DFT results

rhombohedral ordered In₀.₇₅Al₀.₂₅P₀.₂₅As₀.₇₅ (space group R3m), uniaxial [1-100] strain of +3% | HSE | average volume per atom 26.7 Å3/atom
InGa4AlN6 (space group P3m1) | PET-MAD-S 1.6 (machine-learned potential) | average volume per atom 11.9 Å3/atom
cubic CsRbNaAlH₆ (space group F-43m) | DFT-LDA | average volume per atom 13.8 Å3/atom
tetragonal ordered CaIn₀.₅Ga₀.₅N (space group P4mm) | DFT-LDA | average volume per atom 16.2 Å3/atom
cubic ZnTe (space group F-43m), uniaxial [001] strain of +1.2% | PBEsol+D3(BJ) | average volume per atom 27.1 Å3/atom; vs expt.: unstrained ZnTe (F-43m): volume 28.22 Å³/atom (diffraction)
tetragonal Rb₂MgCl₂Br₂ (space group I4/mmm) | GGA-PBEsol | average volume per atom 30.1 Å3/atom
monoclinic Ca₅B₃O₉F (space group Cm), at 2 gigapascals | r²SCAN | average volume per atom 12.3 Å3/atom; vs expt.: Ca5B3O9F (Cm) at ambient pressure: volume 12.59 Å³/atom (diffraction)
orthorhombic HfNbMo₂C₄ (space group Pmm2) | rev-vdW-DF2 | average volume per atom 11.1 Å3/atom
tetragonal V₃Al (space group P4/mmm) | AM05 | average volume per atom 13.5 Å3/atom
Y2C3N6 (space group C2/m), -2.4% biaxial strain in the (001) plane | GGA-PBEsol | average volume per atom 12.0 Å3/atom
orthorhombic Si₂N₂O (space group Cmc2₁), uniaxial [001] strain of -1.5% | GGA-PBEsol | average volume per atom 11.9 Å3/atom; vs expt.: unstrained Si2N2O (Cmc21): volume 11.81 Å³/atom (diffraction)
triclinic ordered Si₀.₇₅Ge₀.₂₅TeI (space group P1), (010) plane strained biaxially by -2.25% | HSE06+D3(BJ) | average volume per atom 32.2 Å3/atom